Computed values

We ran DFT-PBE on ilmenite-type TaLiO3 (+1.8% shear, axes [11-20] and [0001]) and found that its nearest-neighbor distance averaged over all atoms is 1.963 Å, its shortest Li–neighbor distance in the first coordination shell is 2.153 Å and its longest Li bond length in the first coordination shell is 2.362 Å. When body-centered cubic Nb is calculated with DFT-PBEsol, the mean density of states in a window of roughly ±0.2 eV centred on E_F is 1.478 states/eV per atom and the mean magnitude of the group velocity on the Fermi surface is 5.749 10⁵ m/s. We ran DFT-PBE on MnS (manganese sulfide) (P6_3/mmc) ([11-20] axis strained uniaxially by -1.6%) and found that its V/N is 15.9 Å³/atom. Experimentally, unstrained MnS (F-43m) has a volume of 21.95 Å³/atom (diffraction). We ran r2SCAN+rVV10 on the Hf-Fe compound HfFe (P-6m2) and found that its calculated E_gap is 0.00 eV. When the Ni-Cu-Al compound NiCuAl (P3m1) is calculated with PET-OMat-S (machine-learned potential), the E_f is -0.15 eV per atom. When 4H-SiC ((10-10) plane strained biaxially by -0.5%) is calculated with GFN1-xTB (tight binding), the calculated smallest direct gap is 3.112 eV. In the lab, unstrained SiC (3C, F-43m) shows a smallest direct gap of 5.8 eV (X5v-X1c critical point transition, assigned with band calculation, reflectivity). We ran DFT-r2SCAN on SnWO5 (tin tungsten oxide) (Amm2) and found that its calculated smallest direct gap is 0.687 eV. When In3CuAs2Se2 (P-4m2) ([110] axis strained uniaxially by -1.5%) is calculated with DFT-PBEsol, the unit-cell parameter a is 4.207 Å, the cell length c is 11.77 Å, the density is 5.710 g/cc, the nearest-neighbor distance averaged over all atoms is 2.539 Å, the shortest Se–neighbor distance in the first coordination shell is 2.415 Å and the longest Se bond length in the first coordination shell is 2.636 Å. When Sc2InAlN4 (P4/mmm) is calculated with DFT-PBEsol, the electron effective mass m* is 0.27 m₀. When V5C2N3 (R-3m) (pressure: 8 GPa) is calculated with DFT-PBEsol, the unit-cell parameter a is 2.868 Å, the cell length c is 35.37 Å, the density is 6.342 g/cc and the nearest-neighbor distance averaged over all atoms is 2.017 Å. We ran MACE-MPA-0 (machine-learned potential) on CrAgSSe (R3m) and found that its E_f is -0.41 eV per atom. We ran DFT-HSE06 on Zn4TeSe3 (P-43m) and found that its calculated smallest direct gap is 2.170 eV. When InN (indium nitride) (F-43m) ((001) plane strained biaxially by -2%) is calculated with DFT-PBEsol, the strain energy per atom is 5.701 meV/atom and the mean in-plane stress (negative in compression) is -2.873 GPa. We ran DFT-r2SCAN on HfTiO4 (P-421m) (+1% uniaxial strain along [100], other dimensions held) and found that its hole effective mass (harmonic mean over directions) is 2.530 m₀. When AlSi2TaO8 (I-4m2) (using the ScSi2TaO8 cell parameters) is calculated with DFT-PBE, the hole effective mass (harmonic mean over directions) is 2.289 m₀. We ran DFT-HSE06 on wurtzite GaN (P6_3mc) and found that its calculated smallest direct gap is 3.432 eV. Experiment gives it a band gap of 3.4 eV (bulk). We ran DFT-PBE on cubic Rb2S and found that its unit-cell parameter a is 7.802 Å, its density is 2.839 g/cc, its nearest-neighbor distance averaged over all atoms is 3.378 Å, its shortest Rb–neighbor distance in the first coordination shell is 3.378 Å and its longest Rb bond length in the first coordination shell is 3.378 Å. Experimentally, it has a = 7.65 Å (antifluorite) and a density of 2.91 g/cm³ (293 K). When ScFeB4 (scandium iron boride) (Pbam) is calculated with DFT-PBE, the E_f is -0.67 eV per atom. When AgFe6VO12 (silver iron vanadium oxide) (P-1) is calculated with DFT-r2SCAN, the largest atomic spin magnetic moment is 4.020 μ_B. We ran DFT-PBEsol on MnCdSSe (R3m) ((0001) plane strained biaxially by +1%) and found that its unit-cell parameter a is 3.815 Å, its cell length c is 18.54 Å, its density is 5.935 g/cc, its nearest-neighbor distance averaged over all atoms is 2.639 Å, its shortest S–neighbor distance in the first coordination shell is 2.577 Å and its longest S bond length in the first coordination shell is 2.727 Å. When a two-dimensional crystal of La2GeBr2 is calculated with DFT-r2SCAN, the EA is 4.19 eV. We ran DFT-PBEsol on MgCdZnO3 (magnesium cadmium zinc oxide) (P-3m1) ((11-20) plane strained biaxially by -2%) and found that its calculated E_gap is 1.03 eV. We ran DFT-PBEsol on Ca2CuFeO4 (calcium copper iron oxide) (P4/mmm) ((001) plane strained biaxially by +3.6%) and found that its out-of-plane strain normal to (001) is -1.439 %. We ran DFT (LDA) on Pb2ZrTiO6 (lead zirconium titanium oxide) (R3m) (biaxially strained by +1% in the (0001) plane, cell otherwise fixed) (remark: doubtful) and found that its electron effective mass m* is 1.37 m₀.